First-principles data

crystal  space group  case  method  remark  result  measured
Ag2GeK2Se4  Fddd  -  DFT-PBE  -  formation energy -0.64 eV/atom  -
cubic barium titanate  -  [110] axis strained uniaxially by -0.8%  SevenNet-l3i5 (machine-learned potential)  -  lowest optical phonon at the zone centre (negative if imaginary) -242.1 cm⁻¹  -
Bi8SSe3  P3m1  -  PBEsol+D3  doubtful: it includes the strain energy of another functional's geometry  formation energy -0.17 eV/atom  -
AsGa3NP  P3m1  -  PET-OMat-S (machine-learned potential)  -  formation energy -0.17 eV/atom  -
CoP2O4  P42/mbc  -  PBE+U  -  lattice constant a 8.338 Å; lattice constant c 5.487 Å  -
BaNi2As2  C2/m  +1% biaxial strain in the (001) plane  CHGNet 0.3.0 (machine-learned potential)  -  volume 20.5 Å³/atom  -
La2MgO6Ti  R-3  -  DFT-r2SCAN  -  theoretical band gap 3.83 eV  -
AsGa4P3  Amm2  -  PET-OMat-S (machine-learned potential)  -  formation energy -0.39 eV/atom  -
BC2Ta  P3m1  -  PW91  doubtful: it includes the strain energy of another functional's geometry  formation energy 0.54 eV/atom  -
CoFePt2  Pmmm  -  DFT-PBEsol  -  formation energy -0.14 eV/atom  -
NNbO  I4_1md  under 16 GPa  RPBE  -  hole mass (harmonic mean over directions) 0.462 m_e  -
KNaSe  F-43m  -  DFT-r2SCAN  -  formation energy -1.23 eV/atom  -
Ge2Ni3PdSi2  Pm  [001] axis strained uniaxially by +3%  LAK  -  density of states within about 0.2 eV of the Fermi level 0.294 states/eV per atom  -
HfO8Sn3  Cmmm  (001)-plane biaxial strain: -1%  DFT-PBE  -  static dielectric constant 14.9  -
LiNaNi4O6  P-3m1  -  revPBE  doubtful  density of states within about 0.4 eV of the Fermi level 0.671 states/eV per atom; spin polarisation near the Fermi level -3.32 %; largest spin moment on one atom 1.075 μB  -
CdGeP2 (cadmium germanium phosphide)  P-4m2  under 2 GPa  DFT-PBE  without LO-TO splitting  highest zone-center phonon frequency 361 cm-1  -
wurtzite AlSb  P63mc  -  DFT-PBE  -  elastic constant C33 105.5 GPa; elastic constant C44 23.12 GPa; Poisson's ratio (Hill average) 0.260; Vickers hardness (empirical estimate) 4.302 GPa; longitudinal speed of sound in a polycrystal 4.623 km/s; transverse speed of sound in a polycrystal 2.632 km/s  AlSb (F-43m): Knoop hardness 4 GPa, longitudinal speed of sound 4.85 km/s (298 K), transverse speed of sound 2.84 km/s; AlSb (zincblende, F-43m): Poisson's ratio 0.33
Cu2Zn  I4/mmm  -  revPBE  -  volume 13.1 Å³/atom  -
OSb2Sc4  I4/mmm  -  DFT-PBE  -  volume 20.2 Å³/atom  -
PbO (lead(II) oxide)  -  two-dimensional crystal  DFT (LDA)  -  theoretical band gap 2.64 eV  -
Bi2S3 (bismuth sulfide)  R-3m  (0001)-plane biaxial strain: +1.5%  r²SCAN+D3(BJ)  -  theoretical band gap 0.91 eV  unstrained Bi2S3 (orthorhombic, Pnma): band gap 1.3 eV
CoNi2Pt3Si3  P3m1  -  DFT-PBEsol  -  theoretical band gap 0.00 eV  -
cubic LaCoO3  Pm-3m  at 5 GPa  DFT-r2SCAN  doubtful  largest spin moment on one atom 1.497 μB  -
Cd2S7SeZn6  Cm  (010)-plane biaxial strain: -0.75%  DFT-PBEsol  -  longest distance from S to its first shell of neighbours 2.508 Å; strain normal to the (010) plane 0.724 %  -
PbSi  I-4m2  -  PBE+SOC  -  theoretical band gap 0.00 eV  -
YAgSTe  Pmm2  -1% biaxial strain in the (001) plane  DFT-PBEsol  doubtful: the gap is so narrow that the bands may be inverted  mean electron effective mass 0.58 m_e  -
Fe6La12Mg  Immm  -  DFT-PBE  -  lattice constant a 10.22 Å; lattice constant b 10.26 Å; lattice constant c 10.26 Å  -
Sc2Se3  Pnma  -  PBE0  -  theoretical band gap 1.73 eV  Sc2Se3 (Fddd): band gap 2.13 eV
CuPt-type GaInP2  -  under biaxial strain of +3% in the (0001) plane, other dimensions fixed  GFN1-xTB (tight binding)  without LO-TO splitting  highest zone-center phonon frequency 316 cm-1  unstrained GaInP2 (alloy, F-43m): highest zone-centre phonon 372 cm⁻¹ (infrared transmission)
In2SeTe  R3m  -  PBE+D3(BJ)  without LO-TO splitting  highest zone-center phonon frequency 208 cm-1  -
ZrNCl (zirconium nitride chloride)  -  two-dimensional crystal, in-plane εxx = εyy = +2.4%  HSE06@PBE  -  theoretical smallest direct gap 2.916 eV  -
HfZr  Cmmm  -  PBE+rVV10L  -  density of states within about 0.2 eV of the Fermi level 1.603 states/eV per atom  -